Computed values

InTaO4 (space group Cmmm), +4.5% biaxial strain in the (001) plane; SCAN+rVV10; volume 13 Å³ per atom [experiment: unstrained InTaO4 (P2/c): volume = 11.98 Å³/atom (diffraction)]
A15 Fe, (001) biaxial strain, ε = -1.2%; MACE-MPA-0 (machine-learned potential); volume 11 Å³ per atom [experiment: unstrained Fe (Im-3m): volume = 11.77 Å³/atom (300 K, diffraction)]
PbSnSSe (space group P2/m), -1.6% biaxial strain in the (010) plane; r2SCAN+rVV10+SOC; volume 26 Å³ per atom
hexagonal PtSrO3 (space group P6322); SevenNet-0 (machine-learned potential); volume 16 Å³ per atom
tetragonal ZnMgTe2 (space group P-4m2), (001) biaxial strain, ε = -2.25%; DFT-LDA; volume 29 Å³ per atom
tetragonal Ga2WTi5 (space group I4/mmm); HSE; volume 16 Å³ per atom
cubic ReSSe (space group F-43m); vdW-DF3-opt1; volume 19 Å³ per atom
tetragonal V3NbIr4 (space group I4/mmm); SevenNet-0 (machine-learned potential); volume 15 Å³ per atom
cubic Pd2P (space group Fm-3m); OFR2; volume 15 Å³ per atom
orthorhombic GaIn2Zn3Pd3Rh3 (space group Cmm2); PET-OMat-S (machine-learned potential); volume 15 Å³ per atom
cubic OsNbSb (space group F-43m); GAM; volume 20 Å³ per atom
rhombohedral GaRuSr2 (space group R3m); rev-vdW-DF2; volume 33 Å³ per atom